Crystal; Symmetry; Theory; Calculated smallest direct gap [eV]; experiment
MgF2; R-3m; PBE+D3(BJ); 6.702; MgF2 (P42/mnm): band gap = 12.4 eV (reflectance)